According to PBEsol, Al₃CuPt (P3m1, trigonal) has a density of 7.347 g/cm³, a mean distance to the nearest neighbour of 2.478 Å, a lattice constant a of 4.198 Å, a lattice constant c of 5.029 Å and a mean distance from the Pt site to its 11 nearest neighbours of 2.646 Å.
At the PBEsol level, PtSc (Pm3̄m, cubic) (on the lattice of ScAg) shows a mean distance to the nearest neighbour of 2.931 Å and a mean distance from the Pt site to its 8 nearest neighbours of 2.931 Å.
At the LDA level, TiPtS2Se2 (P-3m1) (remark: doubtful: it includes the strain energy of another functional's geometry) shows a formation energy of -0.87 eV per atom.
According to PBEsol, ordered Cd₀.₅Zn₀.₅S (P4̄m2, tetragonal) has a formation energy of -0.72 eV per atom.
According to PW91, TlCuO₂ (P4/mmm, tetragonal) (at 12 GPa, started as P4/mmm) (remark: doubtful) has a density of states within about 0.2 eV of the Fermi level of 0.317 states/eV per atom.
At the HSE06@PBE level, a nanosheet of bismuth telluride (-1% biaxial strain in its plane) shows a calculated band gap of 1.47 eV.
According to PBEsol, Cd₂AsF (R3m, rhombohedral) (at 2 GPa) (remark: doubtful) has a density of states within about 0.2 eV of the Fermi level of 0.039 states/eV per atom.
At the HSE06@PBE level, ZrAg₂BaTe₄ (Cmm2, orthorhombic) (at 4 GPa) shows a calculated band gap of 1.41 eV.
At the HSE06@PBE level, ordered SnS₁.₅Se₀.₅ (P3m1, trigonal) shows a calculated smallest direct gap of 1.743 eV.
At the PBE level, magnesium oxide (Fm3̄m, cubic) (+2% biaxial strain in the (001) plane) shows a volume of 9.9 Å³ per atom. In the lab, unstrained MgO (Fm-3m) shows a volume of 9.34 Å³/atom (diffraction).
At the GFN1-xTB (tight binding) level, 2H-silicon carbide (started as wurtzite) shows an elastic constant C33 of 469.4 GPa, an elastic constant C44 of 107.4 GPa, an energy relative to the P63mc structure of 19.63 meV/atom, a Poisson's ratio (Hill average) of 0.231, a Vickers hardness (empirical estimate) of 20.07 GPa and a longitudinal speed of sound in a polycrystal of 11.37 km/s. As measured, SiC (phase not stated) has a Vickers hardness of 2600 kgf/mm² and a longitudinal speed of sound of 11.73 km/s (ultrasonic). As measured, SiC (α, P63mc) has a Poisson's ratio of 0.19 (ceramic).
According to PBE+D3(BJ), AgLiF₄ (P2₁/c, monoclinic) (+4.5% uniaxial strain along [100], other dimensions held) (remark: doubtful) has a hole mass (harmonic mean over directions) of 6.945 m_e.
At the MACE-MPA-0+D3(BJ) (machine-learned potential) level, ordered Mg₀.₂₅Zn₀.₇₅O (Pmm2, orthorhombic) (+0.75% biaxial strain in the (001) plane) shows a volume of 12.1 Å³ per atom.
At the PBEsol level, Al3NP2 (P3m1) (remark: doubtful: the gap is so narrow that the bands may be crossed or inverted) shows a calculated band gap of 0.05 eV.
At the PBEsol level, NiCoB₂ (Pmn2₁, orthorhombic) shows a formation energy of -0.39 eV per atom.
At the GLLB-SC level, sodium carbonate (C2/m, monoclinic) (+3% biaxial strain in the (010) plane) (remark: doubtful) shows a hole mass (harmonic mean over directions) of 3.658 m_e.